First-principles data

[r2SCAN] tetragonal Ru2Sn3: cell volume per atom = 19.1 Å^3/atom; vs experiment: volume 18.88 Å³/atom (diffraction)